First-principles data

At the DFT (PBEsol) level, Ni4AgCuSn2 (Pm) shows a N(E) within ~0.2 eV of EF of 0.603 states/eV per atom.
At the WC level, SrFe2HfO6 (R32) (remark: not the ground state) shows a N(E) within ~0.2 eV of EF of 0.554 states/eV per atom, a spin polarization near the Fermi level of -38.78 % and a maximum site-projected spin moment of 2.970 μB.
According to vdW-DF-cx, SrTl (Pm-3m) has a N(E) within ~0.2 eV of EF of 0.578 states/eV per atom, a ⟨vF⟩ of 7.713 10⁵ m/s, an orientationally averaged unscreened plasma frequency of 5.514 eV and a direction-averaged ρλ of 13.74 10⁻¹⁶ Ω m².
According to DFT (PBEsol), Pd6InBBi (P-6) (on the lattice of Pd6AlBBi) has a N(E) within ~0.2 eV of EF of 0.322 states/eV per atom.
At the r2SCAN meta-GGA level, TaTi3Si4 (Pmmm) shows a N(E) within ~0.2 eV of EF of 0.546 states/eV per atom.
According to DFT-LDA, Fe2CoNi (P4/mmm) has a N(E) within ~0.2 eV of EF of 1.188 states/eV per atom, a spin polarization near the Fermi level of -72.39 % and a maximum site-projected spin moment of 2.897 μB.
At the DFT (PBE) level, ScNbH2 (Pmmm) (+2.4% uniaxial strain along [100], other dimensions held) shows a N(E) within ~0.2 eV of EF of 0.484 states/eV per atom, an E(ε) − E(0) of 4.497 meV atom⁻¹ and a uniaxial tensile stress (negative in compression) of 5.221 GPa.
According to r2SCAN meta-GGA, IrMoO5 (Amm2) (+3.6% (001) biaxial strain, out-of-plane dimension fixed) has a N(E) within ~0.2 eV of EF of 0.300 states/eV per atom, an E(ε) − E(0) of 55.52 meV atom⁻¹ and an avg. in-plane stress (+ = tension) of 17.48 GPa.
According to DFT (PBEsol), RuCu (P-6m2) (on the lattice of CoCu) has a N(E) within ~0.2 eV of EF of 0.978 states/eV per atom and a ⟨vF⟩ of 4.547 10⁵ m/s.
At the DFT (PBEsol) level, Sc2Nb2CN3 (R-3m) (-1% biaxial strain in the (0001) plane) shows a N(E) within ~0.2 eV of EF of 0.333 states/eV per atom, an E(ε) − E(0) of 3.816 meV atom⁻¹ and an avg. in-plane stress (+ = tension) of -5.192 GPa.
According to DFT (PBEsol), LiHfZr2 (Pmm2) has a N(E) within ~0.2 eV of EF of 1.220 states/eV per atom.
According to DFT (PBE), Ti2Nb3N5 (R-3m) (under biaxial strain of +0.5% in the (11-20) plane) has a N(E) within ~0.2 eV of EF of 0.463 states/eV per atom, an E(ε) − E(0) of 0.873 meV atom⁻¹ and an avg. in-plane stress (+ = tension) of 2.636 GPa.
At the r2SCAN+SOC level, WCrGe2Si2 (Amm2) (+3% biaxial strain in the (001) plane) (remark: doubtful) shows a N(E) within ~0.2 eV of EF of 0.116 states/eV per atom.
At the DFT (PBEsol) level, Ca2N (dicalcium nitride) (R-3m) shows a N(E) within ~0.2 eV of EF of 0.296 states/eV per atom, a ⟨vF⟩ of 4.635 10⁵ m/s, an orientationally averaged unscreened plasma frequency of 2.682 eV, an in-plane Drude plasma frequency of 3.215 eV, an ωp ∥ c of 0.954 eV and a direction-averaged ρλ of 31.65 10⁻¹⁶ Ω m². In the lab, it shows a plasma energy of 2.78 eV (Drude-Lorentz fit to reflectivity).
According to PBE+D3, CdSnS3 (R3m) (+1.5% axial strain in the [1-100] direction) has a N(E) within ~0.2 eV of EF of 0.229 states/eV per atom.
According to PBE+D2, SiGe (P63/mmc) has a N(E) within ~0.2 eV of EF of 0.365 states/eV per atom.